- orthorhombic SiS2, -1.5% uniaxial strain along [100]: PET-OMat-S+D3(BJ) (machine-learned potential) cell volume per atom 23.6 Å3/atom [measured: unstrained SiS2 (Ibam): volume 24.65 Å³/atom (diffraction)]
- Zr2AgIn (space group Cmmm, no. 65): SG4 cell volume per atom 20.2 Å3/atom
- InGaP2 (space group Cm, no. 8): r²SCAN cell volume per atom 22.9 Å3/atom
- BiGaF6 (space group R-3, no. 148), +1% biaxial strain in the (11-20) plane: HSE cell volume per atom 16.8 Å3/atom
- Mn3HgS2Te2 (space group P3m1, no. 156): GGA-PBEsol (remark: not the ground state) cell volume per atom 26.1 Å3/atom
- Sr2Sc3InO8 (space group Cm, no. 8), +0.75% biaxial strain in the (100) plane: r²SCAN+SOC cell volume per atom 12.9 Å3/atom
- Sn3Ge5 (space group P-4m2, no. 115): r²SCAN cell volume per atom 27.3 Å3/atom
- Al2BP2As (space group P3m1, no. 156), -1.5% biaxial strain in the (10-10) plane: WC cell volume per atom 17.9 Å3/atom
- ZrCu2Sn (space group Fm-3m, no. 225): mBEEF cell volume per atom 16.3 Å3/atom
- CaBi2ZrO6 (space group R3, no. 146), at 6 GPa: r²SCAN cell volume per atom 14.1 Å3/atom
- Sc4Al3Ga (space group Cm): GGA-PBEsol cell volume per atom 19.5 Å3/atom
- SrAgLiGe2 (space group I-4m2, no. 119): HSE cell volume per atom 21.3 Å3/atom